O substituting for F (site 2 of 6) in a sheet of ZnBi₂F₁₂ (with 2.78% oxygen) was studied in HISS, where its calculated largest gap near EF equals 5.219 eV, its calculated HOMO-LUMO gap equals 5.219 eV, its net μ_spin per cell equals 1 μ_B and its largest local spin magnetic moment μ_spin equals 0.911 μ_B.

Zn₂SSe [Pmc2₁, #26] was studied in DFT-HSE06, where its calculated largest gap near EF equals 2.685 eV and its calculated HOMO-LUMO gap equals 2.685 eV.

Sb substituting for Mo (site 1 of 3) in WMo3SSe7 [Pm] (1 in 12) was studied in DD-PBE0, where its calculated largest gap near EF equals 0.286 eV.

A neutral Tl-on-Y antisite in YScTl₂Te₄ [P2/m, #10] (32 atoms/cell) was studied in revM06, where its calculated largest gap near EF equals 1.413 eV.

Within revTPSS, Se substituting for O in NaCl-type SrO (1/16 substitution) is found to have a calculated largest gap near EF of 3.033 eV and a calculated HOMO-LUMO gap of 3.033 eV. As measured, undoped SrO (Fm-3m) has a band gap of 6.0 eV.

Within DFT-HSE06, a neutral vacancy on the N sublattice (site 3 of 4) in Sc₇GaN₈ [C2/m, #12] (32 atoms/cell) is found to have a calculated largest gap near EF of 0.715 eV and a calculated HOMO-LUMO gap of 0.000 eV.

Within DD-r2SCANH, Rb₄CaBr₆ [R-3c, #167] is found to have a calculated largest gap near EF of 7.228 eV and a calculated HOMO-LUMO gap of 7.228 eV.

Within DFT-PBEsol, a neutral Zn-on-Sn antisite in Zn₂SnSe₄ [P-42m, #111] (28 atoms/cell) is found to have a calculated largest gap near EF of 0.509 eV and a calculated HOMO-LUMO gap of 0.000 eV.

Within RS-DDH, Rb₂Ti₆O₁₃ [C2/m, #12] is found to have a calculated largest gap near EF of 4.768 eV and a calculated HOMO-LUMO gap of 4.768 eV.

Cd substituting for Zn (site 1 of 4) in Zn₆SeTe₅ [Pmm2, #25] (1/12 substitution) was studied in GW (G0W0@r2SCAN), where its calculated largest gap near EF equals 2.128 eV and its calculated HOMO-LUMO gap equals 2.128 eV.

Nb substituting for Cu in delafossite YCuO₂ [R-3m, #166] (with 14.3% niobium) was studied in DFT-HSE06 (remark: doubtful: the cells may differ in a second way, such as a distortion that only some of them made, so their differences needn't come from the stated change), where its calculated largest gap near EF equals 1.264 eV, its calculated HOMO-LUMO gap equals 1.264 eV and its largest local spin magnetic moment μ_spin equals 0.879 μ_B. Experimentally, undoped YCuO2 (phase not stated) has an optical gap of 3.5 eV.

Within DFT-HSE06, KVS₂O₈ [R-3, #148] (remark: doubtful) is found to have a calculated largest gap near EF of 3.340 eV.

Within DD-r2SCANH, a neutral vacancy on the Sb sublattice in Al₅P₄Sb [I-4, #82] (40 atoms/cell) (remark: doubtful) is found to have a calculated largest gap near EF of 1.154 eV.

A neutral Ti-on-Sc antisite in LiScTi₂O₆ [Pmc2₁, #26] (40 atoms/cell) was studied in DD-r2SCANH, where its calculated largest gap near EF equals 2.747 eV, its calculated HOMO-LUMO gap equals 2.628 eV, its net μ_spin per cell equals 1 μ_B and its largest local spin magnetic moment μ_spin equals 0.885 μ_B.

A neutral vacancy on the Ge sublattice in SrGeF₆ [R-3, #148] (32 atoms/cell) was studied in PBEsol+U, where its calculated largest gap near EF equals 3.485 eV and its calculated HOMO-LUMO gap equals 0.948 eV.

Within B3LYP, a neutral Ga-on-Sc antisite in ScGaAlN₃ [Cmc2₁, #36] (24 atoms/cell) is found to have a calculated largest gap near EF of 4.438 eV and a calculated HOMO-LUMO gap of 4.438 eV.

Co substituting for Ni in BaSrNiMoO₆ [F-43m, #216] (1/4 substitution) was studied in HSEsol, where its calculated largest gap near EF equals 1.838 eV, its calculated HOMO-LUMO gap equals 1.838 eV, its net μ_spin per cell equals 7 μ_B and its largest local spin magnetic moment μ_spin equals 1.721 μ_B.

Within DFT-HSE06, Fe substituting for P in Cu₃PS₄ [Pmn2₁, #31] (1/4 substitution) (remark: doubtful: the moment doesn't fit the electron count, so bands are partly filled on this k-mesh) is found to have a calculated largest gap near EF of 1.377 eV, a calculated HOMO-LUMO gap of 0.000 eV, a net μ_spin per cell of 3.25 μ_B and a largest local spin magnetic moment μ_spin of 3.628 μ_B.

Within M05-2X, Sn substituting for Al in SrGaAlS₄ [P4/nbm, #125] (1/4 substitution) (remark: doubtful) is found to have a calculated largest gap near EF of 3.002 eV.

Hg substituting for Sb in Sn₂Sb₂STe₄ [P-3m1, #164] (1/8 substitution) was studied in rVV10, where its calculated largest gap near EF equals 0.299 eV and its calculated HOMO-LUMO gap equals 0.000 eV.

Within DFT-r2SCAN, S substituting for As (site 2 of 2) in Ba₂GeAs₂ [P2₁/c, #14] (1/16 substitution) (remark: doubtful: a missing or small moment may come from starting with too little spin, or none) is found to have a calculated largest gap near EF of 0.586 eV and a calculated HOMO-LUMO gap of 0.000 eV.

Within DFT-PBEsol, monoclinic PbSeO₄ is found to have a calculated largest gap near EF of 3.315 eV and a calculated HOMO-LUMO gap of 3.315 eV. When it is measured, the band gap is 4.3 eV (powder, diffuse reflectance).

Within DFT-HSE06, α-PbO2-type GeO2 [Pbcn] is found to have a calculated largest gap near EF of 3.982 eV and a calculated HOMO-LUMO gap of 3.982 eV. Measurements on GeO2 (rutile, P42/mnm) find a band gap of 4.68 eV.

Within DFT-HSE06, a neutral vacancy on the Br sublattice in RbScHgBr₆ [P312, #149] (27 atoms/cell) is found to have a calculated largest gap near EF of 1.692 eV, a calculated HOMO-LUMO gap of 0.879 eV, a net μ_spin per cell of 1 μ_B and a largest local spin magnetic moment μ_spin of 0.409 μ_B.